We ran r²SCANh on Gd3Ga5O12 in Ia-3d and found that its calculated band gap is 5.01 eV. As measured, it has a band gap of 5.7 eV (garnet, 298 K). When bowieite (Rh2S3) is calculated with PBE0, the calculated band gap is 1.84 eV. Experimentally, it has a band gap of 0.8 eV (300 K, thermal activation). We ran r²SCAN+U on BaHo2CuO5 in Pnma, orthorhombic (remark: 4f levels left out) and found that its calculated band gap is 2.15 eV. When CsGeI3 in R3m (on the r2SCAN+rVV10 structure) is calculated with PBE0, the calculated band gap is 1.56 eV. In experiments on it, the band gap is 1.6 eV. When Sb5O7I in P21/c is calculated with revPBE (remark: it relaxed far from the starting structure), the calculated band gap is 2.56 eV. Measurements on it find an optical gap of 3.3 eV (2MC, single crystal, 298 K, optical absorption edge). When AgVO2(IO3)2 in Pccn, orthorhombic is calculated with HSE06, the calculated band gap is 3.02 eV. When Pb2O3 in P21/c, monoclinic (geometry: r2SCAN) is calculated with HISS, the calculated band gap is 2.39 eV. We ran HSE06 on TiS3 in P21/m, monoclinic and found that its calculated band gap is 1.04 eV. Experimentally, it has a band gap of 0.9 eV (77 K, photocurrent spectroscopy). When demicheleite-(Br) (BiSBr) (after r2SCAN+rVV10 structural relaxation) is calculated with DD-r²SCANH with spin-orbit coupling, the calculated band gap is 2.31 eV. When it is measured, the band gap is 1.88 eV (SbSI type). When Ba2YGaTe5 in Cmc21, orthorhombic (after r2SCAN+rVV10 structural relaxation) is calculated with PBE0, the calculated band gap is 1.70 eV. As measured, it has a band gap of 1.08 eV (powder, diffuse reflectance). We ran HSE06 on CsNbB2O6 in Pmn21, orthorhombic and found that its calculated band gap is 5.09 eV. We ran G₀W₀@r²SCAN+U on chalcopyrite MnGeAs2 (geometry: r2SCAN) and found that its calculated band gap is 1.73 eV. When orthorhombic GdScO3 is calculated with optB88-vdW, the calculated band gap is 3.21 eV. We ran HSE06 on NdFeO3 in Pnma (on the r2SCAN+U structure) (remark: 4f levels left out) and found that its calculated band gap is 3.63 eV. Measurements on NdFeO3 (Pnma) find an optical gap of 2.06 eV (orthorhombic). We ran HISS on corundum (Al2O3) (geometry: r2SCAN) and found that its calculated band gap is 9.43 eV. Measurements on it find a band gap of 9.0 eV (sapphire, 300 K). When zircon LuVO4 is calculated with r²SCAN0, the calculated band gap is 5.69 eV. As measured, LuVO4 (I41/amd) has a band gap of 3.8 eV (single crystal). We ran CAM-B3LYP on ZB InAs (after r2SCAN+rVV10 structural relaxation) and found that its calculated band gap is 2.41 eV. Measurements on InAs (F-43m) find a band gap of 0.35 eV (298 K). We ran HSE06 on Nd3Ga3Ge2O10S3 in P-62c (on the r2SCAN structure) (remark: 4f levels left out) and found that its calculated band gap is 4.59 eV. When wolframite-type MgWO4 in P2/c is calculated with HSEsol, the calculated band gap is 4.96 eV. Experimentally, it has a band gap of 4.06 eV (wolframite, monoclinic). We ran PBE0 on inverse spinel CoFe2O4 in Imma, orthorhombic and found that its calculated band gap is 2.83 eV. We ran HSE06, corrected for spin-orbit coupling on orthorhombic SnSe in Pnma, orthorhombic and found that its calculated band gap is 1.13 eV. Measurements on SnSe (Pnma) find a band gap of 0.9 eV (orthorhombic). When ferroelectric Sn2P2S6 is calculated with HSE06, corrected for spin-orbit coupling (remark: it relaxed far from the starting structure), the calculated band gap is 2.89 eV. We ran HSEsol on Ag2In2GeSe6 in Cc, monoclinic and found that its calculated band gap is 1.30 eV. As measured, it has a band gap of 1.55 eV (300 K, optical absorption edge). We ran rev-vdW-DF2 on CaAl4O7 in C2/c and found that its calculated band gap is 4.03 eV.